Simulation summary

In2BiSbS6 (space group Pmn21) by DFT-HSE06 (remark: doubtful: it includes the strain energy of another functional's geometry) => energy of mixing from InSbS3 and InBiS3 in the Pnma structure 1.075 meV/atom
triclinic CoSnCl5F (space group No. 1), at a pressure of 0.5 GPa by DFT-PBEsol => volume 20.5 Å³/atom
Ti6HfAl (space group P-6m2), -0.5% biaxial strain in the (0001) plane by DFT-PBEsol => volume 17.1 Å³/atom
SnZr3SeTe7 (space group Pm) by r2SCAN+D3(BJ) => formation energy -0.87 eV/atom
GaSbO4 (space group P2/c) by DFT-PBEsol => elastic Debye temperature 570.0 K
NaCa3Zn2 (space group P4mm), on the lattice of SrCa3Zn2 by LDA (VWN) => density of states within about 0.2 eV of the Fermi level 0.782 states/eV per atom
trigonal potassium magnesium bismuth bromide (KMgBiBr6) (space group No. 149) by AM05 => hole mass (harmonic mean over directions) 2.908 m_e
PbCdSn2Se4 (space group C2/m) by DFT (LDA) (remark: doubtful: it includes the strain energy of another functional's geometry) => formation energy -0.43 eV/atom
orthorhombic ruthenium carbide (Ru2C) (space group No. 58), using the Co2C cell parameters by DFT-r2SCAN => mean distance to the nearest neighbour 1.876 Å, mean distance from the Ru site to its 3 nearest neighbours 1.896 Å
trigonal titanium tin sulfide (TiSnS4) (space group No. 164), +0.75% equibiaxial strain in (0001) by MACE-MPA-0+D3(BJ) (machine-learned potential) => volume 20.5 Å³/atom
orthorhombic Ca-La-Au compound CaLaAu4 (space group No. 44) by HISS => volume 23.6 Å³/atom
chalcopyrite zinc tin diarsenide, (001) in-plane biaxial strain of +1%, no out-of-plane cell relaxation by DFT-r2SCAN (remark: without LO-TO splitting) => highest zone-center phonon frequency 227 cm-1
monoclinic sodium nickel dioxide (space group No. 14) by DFT-PBEsol => volume 9.8 Å³/atom; vs expt.: NaNiO2 (C2/m): volume = 9.98 Å³/atom (diffraction)
monoclinic lanthanum tin germanide (La4SnGe3) (space group No. 8), (010) in-plane biaxial strain of -3%, no out-of-plane cell relaxation by DFT-r2SCAN => mean distance to the nearest neighbour 2.920 Å, shortest distance from Sn to its first shell of neighbours 2.816 Å, longest distance from Sn to its first shell of neighbours 2.816 Å
cubic Co-Pd compound CoPd7 (space group No. 225) by AM05 (remark: doubtful) => density of states within about 0.2 eV of the Fermi level 2.353 states/eV per atom
monoclinic Cd3AlGa2Sb3Te3 (space group No. 8) by PET-MAD-S 1.6 (machine-learned potential) => shear modulus (Hill average) 20.46 GPa, Young's modulus (Hill average) 52.79 GPa, highest zone-centre vibration of the computed cell 289.9 cm⁻¹, energy of mixing from CdAlSbTe and CdGaSbTe in the R3m structure 1.680 meV/atom, Poisson's ratio (Hill average) 0.290, longitudinal speed of sound in a polycrystal 3.579 km/s